DFT results

Q: What does MACE-MPA-0 (machine-learned potential) give for cubic Fe3Ge (#225) (+3% biaxial strain in the (110) plane)?
A: The volume is 12.4 Å³/atom.
In the lab, unstrained Fe3Ge (P63/mmc) shows a volume of 12.21 Å³/atom (diffraction).

Task: estimate the PET-MAD-S 1.6 (machine-learned potential) result for monoclinic La2AgF8 (#12).
Answer: volume 16.6 Å³/atom